Experiment gives BN (P63/mmc) a volume of 9.04 Å³/atom (diffraction).
Task: estimate the r2SCAN+rVV10 result for h-boron nitride in P63/mmc.
Answer: average volume per atom 8.8 Å^3/atom

Q: What does HISS give for Ca3LaFe4C4 in I4mm (under biaxial strain of -0.5% in the (100) plane)?
A: The average volume per atom is 16.2 Å^3/atom.

Q: What does DFT-LDA give for Sc2SiGeSe6 in R3 (under biaxial strain of -1.5% in the (0001) plane)?
A: The average volume per atom is 22.5 Å^3/atom.

Task: estimate the vdW-DF result for In3AlSbAs3 in Cm.
Answer: average volume per atom 31.4 Å^3/atom

Q: What does DFT-LDA give for ordered Mg0.75Cd1.25C in P-43m?
A: The average volume per atom is 14.5 Å^3/atom.

Q: What does r2SCAN meta-GGA give for GaAlBAs3 in P3m1 (under biaxial strain of -3% in the (0001) plane)?
A: The average volume per atom is 18.9 Å^3/atom.

Task: estimate the HSE06 hybrid DFT result for TiCo2Al2 in I4/mmm.
Answer: average volume per atom 13.9 Å^3/atom

Task: estimate the SCAN+rVV10 result for InGa5As6 in P31m.
Answer: average volume per atom 23.4 Å^3/atom

Q: What does r2SCAN+rVV10 give for SrNiRuGe2 in I-4m2 (under biaxial strain of +1.5% in the (001) plane)?
A: The average volume per atom is 18.5 Å^3/atom.

Q: What does optB88-vdW give for In3Al2PSb4 in R3m?
A: The average volume per atom is 31.6 Å^3/atom.

Q: What does HSE06 hybrid DFT give for Cu3InAl2 in P4/mmm?
A: The average volume per atom is 14.8 Å^3/atom.

Task: estimate the r2SCAN meta-GGA result for AgIn in P63/mmc.
Answer: average volume per atom 22.7 Å^3/atom